hexagonal InBi in P-6m2 / TM (remark: doubtful: it relaxed to a cell whose proportions differ from the given one's by over 8%) / volume per atom 27.8 Å^3/atom [experiment: InBi (P4/nmm): volume 29.88 Å³/atom (diffraction)]
Ti2Mo5Co in Pmmm, +2% uniaxial strain along [100] / PET-OMat-S (machine-learned potential) / volume per atom 15.3 Å^3/atom